Compound	Symmetry	Case	Functional	Remark	Result	lab value
HfZrTiTe6	P3m1	-	r2SCAN+D3(BJ)	-	unit-cell parameter a 3.915 Å; lattice constant c 19.93 Å	-
3R-tantalum diselenide	R3m	In_Ta, 14.3% In	r2SCAN+D3(BJ)	-	unit-cell parameter a 3.501 Å; lattice constant c 19.24 Å; average distance from the dopant site to its 6 nearest neighbors 2.751 Å; change in average atomic volume 2.825 %	-
Pb7HgTe8	Pmmm	-	DFT-r2SCAN	-	unit-cell parameter a 4.585 Å; cell parameter along the b axis 6.507 Å; lattice constant c 18.28 Å	-
MnBiAsO₅	P1̄	-	DFT-r2SCAN	-	unit-cell parameter a 5.367 Å; cell parameter along the b axis 6.910 Å; lattice constant c 6.916 Å	-
rhombohedral antimony telluride	R3̄m	B_Sb, 1 in 14	HSE06+D3	-	unit-cell parameter a 4.234 Å; lattice constant c 31.20 Å; average distance from the dopant site to its 6 nearest neighbors 3.138 Å; change in average atomic volume -0.107 %	-
B20 cobalt monosilicide	-	Nb_Co, 1 in 16	DFT-r2SCAN	-	unit-cell parameter a 4.441 Å; average distance from the dopant site to its 13 nearest neighbors 2.625 Å; change in average atomic volume 4.051 %	-
TiWCo₃Pt₃	P4̄m2	-	DFT-PBEsol	-	unit-cell parameter a 3.753 Å; lattice constant c 7.577 Å; mass per unit volume 15.46 g cm⁻³; average nearest-neighbor distance ⟨dNN⟩ 2.620 Å; mean bond length at the W site for 12-fold coordination 2.669 Å	-
Ba₂CaAl₂P₄	C2/m	-	DFT-HSE06	-	unit-cell parameter a 15.65 Å; cell parameter along the b axis 4.021 Å; lattice constant c 7.600 Å; β angle of the conventional unit cell 109.9 deg	-
Co₂Pt	Pnma	-	DFT-r2SCAN	-	unit-cell parameter a 5.187 Å; cell parameter along the b axis 3.744 Å; lattice constant c 7.737 Å; mass per unit volume 13.84 g cm⁻³; average nearest-neighbor distance ⟨dNN⟩ 2.503 Å; minimum nearest-neighbour distance 2.492 Å	-
SiC₂N₄	Pn3̄m	Li_C, 1 in 16	DFT-r2SCAN	-	unit-cell parameter a 6.652 Å; average distance from the dopant site to its 2 nearest neighbors 1.884 Å; change in average atomic volume 0.103 %	-
YMnCo₄	F4̄3m	Fe_Mn, 1 in 4	DFT-r2SCAN	-	unit-cell parameter a 6.924 Å; average distance from the dopant site to its 16 nearest neighbors 2.889 Å; change in average atomic volume -0.710 %	-
ordered Mg₀.₃₇₅Cd₀.₂₅Zn₀.₃₇₅O	Cm	S_O (site 4 of 8), 1 in 16	DFT-r2SCAN	-	unit-cell parameter a 22.58 Å; cell parameter along the b axis 3.365 Å; lattice constant c 5.832 Å; average distance from the dopant site to its 4 nearest neighbors 2.273 Å; change in average atomic volume 4.105 %	-
Pd₂Se₃	R3̄c	-	DFT-PBEsol	-	unit-cell parameter a 6.466 Å; lattice constant c 16.41 Å	-
MgY₂N	P6₃/mmc	Co_Mg, 1 in 8	DFT-r2SCAN	-	unit-cell parameter a 3.486 Å; lattice constant c 16.52 Å; average distance from the dopant site to its 12 nearest neighbors 3.437 Å; change in average atomic volume -2.148 %	-
ordered Ga₀.₃₇₅Al₀.₆₂₅N	Pm	Mg_Al (site 3 of 4), 1 in 10	DFT-r2SCAN	-	unit-cell parameter a 5.071 Å; cell parameter along the b axis 6.305 Å; lattice constant c 5.470 Å; average distance from the dopant site to its 4 nearest neighbors 2.046 Å; change in average atomic volume 1.393 %	-
Ba₂ScRuO₆	Fm3̄m	Eu_Ba, 1 in 6	DFT-PBEsol	not the ground state	unit-cell parameter a 8.048 Å; average distance from the dopant site to its 12 nearest neighbors 2.789 Å; change in average atomic volume -1.245 %	-
RhPt₄Pd₇	P3̄m1	Au_Pt (site 2 of 2), 8.33% Au	DFT-r2SCAN	-	unit-cell parameter a 2.762 Å; average distance from the dopant site to its 12 nearest neighbors 2.790 Å; change in average atomic volume 0.412 %	-
4H-tin disulfide	-	Hf_Sn, 25% Hf	r2SCAN+rVV10	-	unit-cell parameter a 3.653 Å; average distance from the dopant site to its 6 nearest neighbors 2.547 Å; change in average atomic volume -0.461 %	-
As2Se3	-	Br substituting for Se (3-fold site) in a sheet, 1 in 27	DFT-r2SCAN	-	unit-cell parameter a 3.821 Å; z_max − z_min of the atomic positions 6.921 Å; average distance from the dopant site to its 3 nearest neighbors 3.021 Å; relative change in area per atom 2.528 %	-
La₇Zr	Fm3̄m	Lu_La (next to 12 La), 1 in 28	DFT-r2SCAN	-	unit-cell parameter a 10.31 Å; average distance from the dopant site to its 12 nearest neighbors 3.623 Å; change in average atomic volume -0.404 %	-
CaPtSiGe2	I4mm	Sc substituting for Ca, 1 in 5	DFT-r2SCAN	-	unit-cell parameter a 4.360 Å; lattice constant c 9.876 Å; average distance from the dopant site to its 18 nearest neighbors 3.349 Å; change in average atomic volume -1.143 %	-
SbVO₄	Cmc2₁	-	DFT-r2SCAN	-	unit-cell parameter a 3.778 Å; cell parameter along the b axis 14.09 Å; lattice constant c 5.775 Å; mass per unit volume 5.116 g cm⁻³; average nearest-neighbor distance ⟨dNN⟩ 1.840 Å; mean bond length at the V site for 2-fold coordination 1.685 Å	SbVO4 (P42/mnm): density = 5980 kg/m³, or 5.98 g/cm³
B-V2O5	C2/c	Zr substituting for V, 1 in 8	DFT-r2SCAN	-	unit-cell parameter a 12.18 Å; cell parameter along the b axis 4.679 Å; lattice constant c 5.427 Å; average distance from the dopant site to its 3 nearest neighbors 2.016 Å; change in average atomic volume 5.295 %	-
Pb4Se3Te	Cmmm	S substituting for Te, 1 in 4	DFT-r2SCAN	-	unit-cell parameter a 8.811 Å; cell parameter along the b axis 12.47 Å; lattice constant c 4.407 Å; average distance from the dopant site to its 6 nearest neighbors 3.040 Å; change in average atomic volume -1.682 %	-
Hf4NbC2N3	Cm	-	DFT-r2SCAN	-	unit-cell parameter a 10.19 Å; cell parameter along the b axis 4.536 Å; lattice constant c 7.196 Å; mass per unit volume 12.31 g cm⁻³; average nearest-neighbor distance ⟨dNN⟩ 2.232 Å; β angle of the conventional unit cell 134.9 deg	-
LiLa2FeO6	R-3	Cd substituting for Fe, 1 in 4	DFT-r2SCAN	not the ground state	unit-cell parameter a 5.525 Å; lattice constant c 13.17 Å; change in average atomic volume 3.503 %	-
Zr2MoN3	C2/m	-	DFT-r2SCAN	-	unit-cell parameter a 12.34 Å; cell parameter along the b axis 3.069 Å; lattice constant c 7.663 Å	-
TaW₃S₂Se₆	P3m1	-	r2SCAN+D3(BJ)	-	unit-cell parameter a 3.303 Å; lattice constant c 25.68 Å	-
Cu₅AlP	P4/mmm	Se_P, 1 in 4	DFT-r2SCAN	-	unit-cell parameter a 3.767 Å; lattice constant c 6.412 Å; average distance from the dopant site to its 8 nearest neighbors 2.457 Å; change in average atomic volume 2.340 %	-
PtTiNb2S8	P3m1	Zr substituting for Nb (site 2 of 2), 1 in 8	r2SCAN+D3(BJ)	-	unit-cell parameter a 3.442 Å; lattice constant c 22.73 Å; average distance from the dopant site to its 6 nearest neighbors 2.537 Å; change in average atomic volume 0.808 %	-
NbWO₄	I4₁md	-	DFT-r2SCAN	-	unit-cell parameter a 6.926 Å; lattice constant c 5.719 Å; mass per unit volume 8.249 g cm⁻³; average nearest-neighbor distance ⟨dNN⟩ 1.993 Å; minimum nearest-neighbour distance 1.931 Å	-
Ca5Au2	C2/c	-	DFT-r2SCAN	-	unit-cell parameter a 16.83 Å; cell parameter along the b axis 6.905 Å; lattice constant c 7.709 Å; mass per unit volume 4.446 g cm⁻³; average nearest-neighbor distance ⟨dNN⟩ 3.006 Å; β angle of the conventional unit cell 97.64 deg	a = 16.857, b = 6.809, c = 7.746 Å (diffraction, on the paper's own axes)